DFT results

Calculations on TaHf3C2N2 (#166) with DFT (r2SCAN) yield a volume of 11.6 Å³ per atom.
Calculations on ZnHg3S3Te (#6) with DFT (r2SCAN) yield a volume of 26.6 Å³ per atom.
Calculations on PuCl3 (#194) with DFT-PBEsol yield a volume of 22.0 Å³ per atom. Experimentally, PuCl3 (P63/m) has a volume of 24.99 Å³/atom (diffraction).
With DFT (r2SCAN), we obtain for TlSe-type InTlTe2 (-2% biaxial strain in the (100) plane) a volume of 33.4 Å³ per atom. Measurements on unstrained InTlTe2 (I4/mcm) find a volume of 32.28 Å³/atom (diffraction).
Calculations on Y4La (#166) with hybrid DFT (HSE06) yield a volume of 34.5 Å³ per atom.
Calculations on Zn2In2O5 (#164) with r²SCAN+rVV10 yield a volume of 11.8 Å³ per atom.
With PET-OMAD-S (machine-learned potential), we obtain for In4Al2Ca3 (#12) a volume of 24.4 Å³ per atom.
With DFT-PBEsol, we obtain for Al4CuAg2Ir (#156) (+1% biaxial strain in the (0001) plane) a volume of 15.8 Å³ per atom.
With DFT (r2SCAN), we obtain for TiMoCo6 (P-6m2) (at 4 GPa) a volume of 11.0 Å³ per atom.
Calculations on AgCa2LiCl6 (#146) (+2% biaxial strain in the (0001) plane) with AM05 yield a volume of 24.9 Å³ per atom.
Calculations on SnNiAu2 (#160) with hybrid DFT (HSE06) yield a volume of 18.3 Å³ per atom.
With HSE06+D3, we obtain for C16H8N2 (#2) a volume of 10.5 Å³ per atom. Experiment gives it a volume of 10.38 Å³/atom (103 K, diffraction).
With HSE06+D3(BJ), we obtain for C6H9N3S2 (#4) (-3% biaxial strain in the (001) plane) (remark: doubtful: the cell isn't fully relaxed) a volume of 11.1 Å³ per atom.
With SevenNet-l3i5 (machine-learned potential), we obtain for ZnCd3Mg2O6 (#10) a volume of 12.4 Å³ per atom.
Calculations on Rn (P63/mmc) with PET-MAD-S 1.6+D3(BJ) (machine-learned potential) yield a volume of 66.4 Å³ per atom.
Calculations on SnGe4Si7 (Cm) (-2% biaxial strain in the (010) plane) with PET-OMat-S (machine-learned potential) yield a volume of 21.9 Å³ per atom.